Computed values

We ran rev-vdW-DF2 on trigonal ordered Ga0.75Al0.25Se0.75S0.25 (P3m1, No. 156) and found that its volume is 24.1 Å³/atom. When hexagonal TlYSeTe (P-6m2, No. 187) is calculated with HSE06, the K_0 is 36 GPa. We ran PBEsol on ψ-In2Au3 and found that its near-Fermi-level density of states (DOS, window half-width ≈ 0.2 eV) is 0.273 states/eV per atom. We ran PBEsol+DMFT on tetragonal Au4NbMg3 (P4/mmm, No. 123) ((001) plane strained biaxially by -1%) and found that its largest paramagnetic-state d-shell local moment at long times is 0.173 Bohr magnetons, its largest unscreened (instantaneous) d-shell local moment is 1.797 Bohr magnetons and its quasiparticle mass enhancement is 1.089. We ran vdW-DF3-opt1 on monoclinic ordered Mg0.4Cd0.4Hg0.2Te (Cm, No. 8) ((001) plane strained biaxially by +2%) and found that its calculated electronic band gap is 0.75 eV. When ZrCo6Ge6 (P6/mmm) is calculated with PBEsol, the volume is 12.8 Å³/atom. As measured, it has a volume of 13.32 Å³/atom (diffraction). We ran OFR2 on tetragonal Sn3Te (I-4, No. 82) and found that its near-Fermi-level density of states (DOS, window half-width ≈ 0.4 eV) is 0.536 states/eV per atom. When monoclinic Cu7Pd3 (C2/m, No. 12) ([001] axis strained uniaxially by -1.2%) is calculated with LDA, the near-Fermi-level density of states (DOS, window half-width ≈ 0.2 eV) is 0.311 states/eV per atom. We ran r2SCAN on orthorhombic Pt3Ti3Ge2Si (Imm2, No. 44) ((001) plane strained biaxially by +0.8%) and found that its a is 4.220 angstrom, its lattice parameter b is 12.67 angstrom, its c lattice constant is 5.869 angstrom, its ρ is 9.552 g/cm³, its avg. NN distance r_NN is 2.545 angstrom and its shortest Pt nearest-neighbour distance is 2.518 angstrom. When orthorhombic W3B4 (Immm, No. 71) is calculated with MACE-MPA-0 (machine-learned potential), the E_f is -0.29 eV per atom. We ran PBEsol on Nb5Mn4Rh (P4/mmm) (remark: doubtful: two programs disagree under PBEsol) and found that its index of refraction at 589 nm is 4.663 and its extinction coefficient at 589 nm is 4.718. We ran PBEsol on Ni4Au2Ag3 (C2/m) and found that its net spin moment is 0.08 μB per atom. We ran PBEsol on tetragonal VNi2AgS4 (P-42m, No. 111) ((001) plane strained biaxially by -1%) and found that its volume is 19.4 Å³/atom. When monoclinic Pt5Mn3 (P2/m, No. 10) (+1% equibiaxial strain in (001), other strain components zero) is calculated with HSE06, the near-Fermi-level density of states (DOS, window half-width ≈ 0.4 eV) is 0.364 states/eV per atom and the highest spin magnetic moment among all atomic sites is 4.335 Bohr magnetons. When Si5S6 (C2/m) (-0.8% uniaxial strain along [100]) is calculated with HSE06, the near-Fermi-level density of states (DOS, window half-width ≈ 0.4 eV) is 0.235 states/eV per atom. When monoclinic C6H6IP (P21/m, No. 11) is calculated with optB88-vdW, the conduction-band effective mass is 1.22 m_0. We ran mTASK on 2H-copper(I) aluminate (P63/mmc, No. 194) ([11-20] axis strained uniaxially by +2.4%) and found that its conduction-band effective mass is 0.73 m_0. When tetragonal Pt3ReY2Si4 (P-4m2, No. 115) is calculated with HSE06, the volume is 17.0 Å³/atom. We ran TM on tetragonal Pt6TiCa (P4/mmm, No. 123) (remark: doubtful: it includes the strain energy of another functional's geometry) and found that its E_f is -0.70 eV per atom. When orthorhombic Pt3Zr2 (Cmcm, No. 63) is calculated with PET-MAD-S 1.6 (machine-learned potential), the volume is 18.1 Å³/atom. We ran HSE12 on rhombohedral ordered Cs0.25Rb0.75GdTe2 (R-3m, No. 166) and found that its calculated electronic band gap is 2.00 eV. We ran PBEsol on monoclinic BaSbAs (P21/m, No. 11) ([001] axis strained uniaxially by +0.5%) and found that its volume is 31.3 Å³/atom. We ran MACE-MPA-0 (machine-learned potential) on tetragonal Al5Co2Ti (I4/mmm, No. 139) and found that its lowest q = 0 optical phonon frequency ν_opt (minus sign if imaginary) is 150.5 cm^-1. We ran AM05 on trigonal PbGeTeO6 (P312, No. 149) and found that its volume is 13.9 Å³/atom. When tetragonal Mg3Zr2Hf (I4/mmm, No. 139) ((110) plane strained biaxially by -3%) is calculated with r2SCAN, the volume is 21.2 Å³/atom. We ran evGW0@r²SCAN on monoclinic MgSr3Ba4Si4 (Pm, No. 6) and found that its calculated electronic band gap is 0.30 eV. When tetragonal Ni2UB2C (I4/mmm, No. 139) ([110] axis strained uniaxially by +0.75%) is calculated with BEEF-vdW, the near-Fermi-level density of states (DOS, window half-width ≈ 0.4 eV) is 0.950 states/eV per atom and the highest spin magnetic moment among all atomic sites is 1.525 Bohr magnetons. When Sc9Al3N2 (P-3m1) (+3% biaxial strain in the (0001) plane, other dimensions held) is calculated with r2SCAN, the avg. NN distance r_NN is 2.424 angstrom, the shortest Sc nearest-neighbour distance is 2.217 angstrom and the largest Sc–ligand distance in the first coordination shell is 2.243 angstrom. We ran evGW@r²SCAN on diaboleite (H4Pb2CuO4Cl2) and found that its energy at which optical absorption first reaches 10 per micrometre is 8.264 eV, its optical reflectivity at a wavelength of 589 nm is 6.676 %, its index of refraction at 589 nm is 1.697, its extinction coefficient at 589 nm is 0.000, its index of refraction at 193 nm is 1.874 and its extinction coefficient at 193 nm is 0.000. Experimentally, H4Pb2CuO4Cl2 (P4mm) has a refractive index of 1.98 (diaboleite, single crystal). We ran PBEsol on LiTiRhGe (F-43m) (on the lattice of LiHfRhGe) and found that its K_0 is 100 GPa. We ran LDA on Mn4Fe2Pd2CoNi3 (I4mm) and found that its net spin moment is 1.99 μB per atom. When tetragonal ordered LuW0.5Mo0.5 (P4mm, No. 99) is calculated with PBEsol+DMFT, the largest paramagnetic-state d-shell local moment at long times is 0.094 Bohr magnetons, the largest unscreened (instantaneous) d-shell local moment is 1.735 Bohr magnetons and the quasiparticle mass enhancement is 1.027.